Computed values

[SevenNet-l3i5 (machine-learned potential)] Bi2In2S in R-3m, no. 166 (remark: doubtful: it relaxed to a cell whose proportions differ from the given one's by over 8%): mean atomic volume = 29.1 Å^3/atom
[PBEsol] CuAlTe2 in I-42d: mean atomic volume = 26.9 Å^3/atom
[r2SCAN] BiInS2 in R3m: mean atomic volume = 27.6 Å^3/atom
[PBEsol] zircon-type HfO4Si, +1.5% uniaxial strain parallel to [001]: mean atomic volume = 10.8 Å^3/atom; vs observed: unstrained HfO4Si (I41/amd): volume = 10.73 Å³/atom (diffraction)
[HSE06] beta-Ag2CdI4 in I-42m, no. 121: mean atomic volume = 39.9 Å^3/atom
[HSE06] AuCuPbSe4Zn in I-4, no. 82: mean atomic volume = 25.4 Å^3/atom
[SCAN+rVV10] B2 VRu in Pm-3m, -2% biaxial strain in the (111) plane: mean atomic volume = 12.9 Å^3/atom; vs observed: unstrained VRu (Pm-3m): volume = 13.37 Å³/atom (diffraction)
[PBEsol] STe4Zn5 in Imm2, no. 44: mean atomic volume = 26.0 Å^3/atom
[r2SCAN] Ga6N2P2SbAs in P1: mean atomic volume = 18.4 Å^3/atom
[HSE06] CoCr2 in Fd-3m, no. 227, -0.5% (111) biaxial strain: mean atomic volume = 10.9 Å^3/atom
[r2SCAN+D4] Se2Si in C2221, no. 20: mean atomic volume = 28.0 Å^3/atom; vs observed: Se2Si (Ibam): volume = 28.25 Å³/atom (diffraction)
[Stillinger-Weber (force field)] CdHgTe2 in R3m, no. 160: mean atomic volume = 33.8 Å^3/atom
[r2SCAN] CsNaS in P42/mmc, no. 131: mean atomic volume = 37.0 Å^3/atom; vs observed: CsNaS (P4/nmm): volume = 30.43 Å³/atom (diffraction)
[r2SCAN] In2Si2O7 in C2/m, -1.6% uniaxial strain along [010]: mean atomic volume = 11.9 Å^3/atom; vs observed: unstrained In2Si2O7 (C2/m): volume = 11.89 Å³/atom (300 K, diffraction)
[HSE06] Nb5Cu in Cmmm: mean atomic volume = 16.9 Å^3/atom
[vdW-DF-cx] AuIr3Sr2 in R-3m, no. 166: mean atomic volume = 19.5 Å^3/atom